{"compound": "chalcopyrite CuGaTe2", "space_group": "I-42d", "method": "rVV10", "rigidity modulus μ of the isotropic aggregate [GPa]": 22.8, "E_iso [GPa]": 58.9, "Poisson coefficient ν in the isotropic approximation": 0.291, "C11 [GPa]": 66.6, "C12 [GPa]": 38.1, "C13 [GPa]": 37.2, "observed": "Young's modulus 60.4 GPa (chalcopyrite, ultrasound)"}
{"compound": "rock-salt HfC", "method": "r²SCAN", "rigidity modulus μ of the isotropic aggregate [GPa]": 197, "E_iso [GPa]": 468, "Poisson coefficient ν in the isotropic approximation": 0.191, "C11 [GPa]": 534, "C12 [GPa]": 113, "C13 [GPa]": 113, "observed": "shear modulus 182 GPa (NaCl type, 298 K, sample density 11.94 g/cm3, not fully dense), Young's modulus 424 GPa (rock salt), Poisson's ratio 0.18 (cubic), C11 500 GPa, C12 114 GPa (B1 NaCl, 298 K)"}
{"compound": "B4C", "space_group": "Cm", "method": "revPBE", "rigidity modulus μ of the isotropic aggregate [GPa]": 196, "E_iso [GPa]": 459, "Poisson coefficient ν in the isotropic approximation": 0.169, "observed": "B4C (R-3m): Young's modulus 440 GPa (ceramic, sintered), Poisson's ratio 0.21 (reinforcement particles); B4C (rhombohedral, R-3m): shear modulus 186.5 GPa (298 K)"}
{"compound": "euclase (BeAlSiO4(OH))", "method": "vdW-DF2", "rigidity modulus μ of the isotropic aggregate [GPa]": 90.5, "E_iso [GPa]": 224, "Poisson coefficient ν in the isotropic approximation": 0.236, "C11 [GPa]": 262, "C12 [GPa]": 74.6, "C13 [GPa]": 93.9}
{"compound": "post-perovskite CaPtO3", "method": "r²SCAN", "rigidity modulus μ of the isotropic aggregate [GPa]": 80.5, "E_iso [GPa]": 209, "Poisson coefficient ν in the isotropic approximation": 0.295, "C11 [GPa]": 373, "C12 [GPa]": 102, "C13 [GPa]": 69.3}
{"compound": "α-WB", "space_group": "I41/amd", "method": "rev-vdW-DF2", "rigidity modulus μ of the isotropic aggregate [GPa]": 203, "E_iso [GPa]": 511, "Poisson coefficient ν in the isotropic approximation": 0.257, "C11 [GPa]": 564, "C12 [GPa]": 243, "C13 [GPa]": 238, "observed": "WB (β, orthorhombic Bf CrB-type, Cmcm): Young's modulus 608 GPa"}
{"compound": "zinc-blende AlSb", "method": "r²SCANh", "rigidity modulus μ of the isotropic aggregate [GPa]": 33.7, "E_iso [GPa]": 84.5, "Poisson coefficient ν in the isotropic approximation": 0.254, "C11 [GPa]": 88.8, "C12 [GPa]": 41.6, "C13 [GPa]": 41.6, "observed": "shear modulus 32.5 GPa (isotropic average), Young's modulus 79.4 GPa (zincblende, isotropic polycrystal average), Poisson's ratio 0.268 (isotropic average of measured elastic constants), C11 87.7 GPa (cubic), C12 43 GPa"}
{"compound": "LuNi2B2C", "space_group": "I4/mmm", "method": "GGA-PBE", "rigidity modulus μ of the isotropic aggregate [GPa]": 75.3, "E_iso [GPa]": 200, "Poisson coefficient ν in the isotropic approximation": 0.325, "C11 [GPa]": 278, "C12 [GPa]": 158, "C13 [GPa]": 133, "observed": "C11 293.9 GPa (77 K, ultrasonic phase method), C12 163.4 GPa (77 K, ultrasonic phase method)"}
{"compound": "delta3-MoN", "method": "r²SCAN+D3", "rigidity modulus μ of the isotropic aggregate [GPa]": 210, "E_iso [GPa]": 529, "Poisson coefficient ν in the isotropic approximation": 0.261, "C11 [GPa]": 565, "C12 [GPa]": 256, "C13 [GPa]": 231, "observed": "shear modulus 190 GPa (ultrasonic sound velocities)"}
{"compound": "L12 FeNi3", "space_group": "Pm-3m", "method": "GGA-PBE", "rigidity modulus μ of the isotropic aggregate [GPa]": 96.4, "E_iso [GPa]": 248, "Poisson coefficient ν in the isotropic approximation": 0.288, "C11 [GPa]": 277, "C12 [GPa]": 155, "C13 [GPa]": 155, "observed": "C11 246 GPa (298 K), C12 153.8 GPa (rectangular parallelepiped resonance)"}
{"compound": "strontianite (SrCO3)", "space_group": "Pnma", "method": "GGA-PBE", "rigidity modulus μ of the isotropic aggregate [GPa]": 28.9, "E_iso [GPa]": 74.0, "Poisson coefficient ν in the isotropic approximation": 0.283, "C11 [GPa]": 71.0, "C12 [GPa]": 29.2, "C13 [GPa]": 37.4, "observed": "shear modulus 32 GPa (strontianite (aragonite type), single crystal, 298 K, aggregate from single-crystal stiffnesses, Brillouin spectroscopy)"}
{"compound": "fcc Ca", "method": "optB86b-vdW", "rigidity modulus μ of the isotropic aggregate [GPa]": 7.67, "E_iso [GPa]": 20.1, "Poisson coefficient ν in the isotropic approximation": 0.308, "C11 [GPa]": 22.5, "C12 [GPa]": 14.9, "C13 [GPa]": 14.9, "observed": "shear modulus 7.5 GPa (fcc), Young's modulus 20 GPa (fcc), Poisson's ratio 0.31 (fcc, polycrystal, derived from measured elastic moduli), C11 22.8 GPa (single crystal), C12 18.22 GPa (inelastic neutron scattering)"}
{"compound": "α-AgGaO2", "space_group": "R-3m", "method": "r²SCAN0", "rigidity modulus μ of the isotropic aggregate [GPa]": 48.1, "E_iso [GPa]": 132, "Poisson coefficient ν in the isotropic approximation": 0.372, "C11 [GPa]": 279, "C12 [GPa]": 101, "C13 [GPa]": 83.4}
{"compound": "Li2B4O7", "space_group": "I41cd", "method": "GGA-PBEsol", "rigidity modulus μ of the isotropic aggregate [GPa]": 42.0, "E_iso [GPa]": 91.2, "Poisson coefficient ν in the isotropic approximation": 0.0863, "C11 [GPa]": 122, "C12 [GPa]": -0.6, "C13 [GPa]": 21.2, "observed": "C11 126.7 GPa (single crystal), C12 4.6 GPa (single crystal, 298 K), C13 30 GPa (single crystal)"}
{"compound": "SrIn2As2", "space_group": "P63/mmc", "method": "GGA-PBE", "rigidity modulus μ of the isotropic aggregate [GPa]": 28.0, "E_iso [GPa]": 69.1, "Poisson coefficient ν in the isotropic approximation": 0.232, "C11 [GPa]": 81.9, "C12 [GPa]": 22.5, "C13 [GPa]": 24.2}
{"compound": "Zr3Al", "space_group": "Pm-3m", "method": "revPBE+D3", "rigidity modulus μ of the isotropic aggregate [GPa]": 63.5, "E_iso [GPa]": 159, "Poisson coefficient ν in the isotropic approximation": 0.255, "C11 [GPa]": 162, "C12 [GPa]": 82.1, "C13 [GPa]": 82.1, "observed": "Young's modulus 135 GPa (L1_2)"}